Computed values

With hybrid DFT (HSE06), we obtain for a Pd substitutional on Ga in WZ GaAs (substituted fraction x = 1/18) a calculated largest eigenvalue gap in the neighborhood of the Fermi level of 0.625 eV and a calculated energy gap between occupied and unoccupied states of 0.000 eV. Measurements on undoped GaAs (F-43m) find a band gap of 1.4 eV (300 K).
With r²SCAN+SOC, we obtain for Ga2Al2PAs3 (space group Pmm2) a calculated largest eigenvalue gap in the neighborhood of the Fermi level of 1.489 eV and a calculated energy gap between occupied and unoccupied states of 1.489 eV.
With DFT (r2SCAN), we obtain for neutral antisite Bi on the Ag sublattice in AgBiSBr2 (space group Cmcm) (supercell size: 30 atoms) a calculated largest eigenvalue gap in the neighborhood of the Fermi level of 0.650 eV and a calculated energy gap between occupied and unoccupied states of 0.000 eV.
With WC, we obtain for neutral antisite Al on the In sublattice in ordered In0.5Al0.5P0.75As0.25 (space group Cmm2) (supercell size: 32 atoms) a calculated largest eigenvalue gap in the neighborhood of the Fermi level of 1.185 eV and a calculated energy gap between occupied and unoccupied states of 1.185 eV.
Calculations on a Te substitutional on Cu in β-CuCNS (space group P6_3mc) (substituted fraction x = 1/8) with DD-PBE0 yield a calculated largest eigenvalue gap in the neighborhood of the Fermi level of 1.389 eV, a calculated energy gap between occupied and unoccupied states of 1.252 eV, a net spin magnetization integrated over the cell of 1 μB and a max. atomic spin moment ms of 0.495 μB. As measured, undoped CuCNS (P63mc) has a band gap of 3.6 eV.
Calculations on a Bi substitutional on Mg in MgVO3 (space group Cmcm) (substituted fraction x = 1/6) with PBE0 (remark: doubtful) yield a calculated largest eigenvalue gap in the neighborhood of the Fermi level of 2.338 eV.
Calculations on Zn2CdTe3 (space group Cmc21) with DD-RSH-CAM yield a calculated largest eigenvalue gap in the neighborhood of the Fermi level of 2.317 eV and a calculated energy gap between occupied and unoccupied states of 2.317 eV.
With hybrid DFT (HSE06), we obtain for a neutral O vacancy (site 3 of 4) in Lu2Si2O7 (space group P4_12_12) (supercell size: 44 atoms) a calculated largest eigenvalue gap in the neighborhood of the Fermi level of 5.774 eV and a calculated energy gap between occupied and unoccupied states of 5.774 eV. When undoped Lu2Si2O7 (C2/m) is measured, the optical gap is 7.15 eV (10 K, exciton peak in synchrotron VUV luminescence excitation).
Calculations on SrH4O2I2 (space group C2/m) with SCAN yield a calculated largest eigenvalue gap in the neighborhood of the Fermi level of 4.732 eV and a calculated energy gap between occupied and unoccupied states of 4.732 eV.
With hybrid DFT (HSE06), we obtain for P substituting for Se (next to 4 Zn) in MgZnSSe (space group Cm) (16.7% P) a calculated largest eigenvalue gap in the neighborhood of the Fermi level of 2.684 eV and a calculated energy gap between occupied and unoccupied states of 0.000 eV.
Calculations on ordered W0.5Mo0.5S0.5Se1.5 (space group P-6m2) with r²SCAN+rVV10 yield a calculated largest eigenvalue gap in the neighborhood of the Fermi level of 0.678 eV and a calculated energy gap between occupied and unoccupied states of 0.678 eV.
Calculations on a neutral Ge vacancy (next to 1 Ge and 3 Si) in ordered Sn0.0625Ge0.125Si0.8125 (space group Cm) (supercell size: 32 atoms) with hybrid DFT (HSE06) (remark: doubtful: the cell, or its vacuum, may be too small for this result) yield a calculated largest eigenvalue gap in the neighborhood of the Fermi level of 0.651 eV and a calculated energy gap between occupied and unoccupied states of 0.651 eV.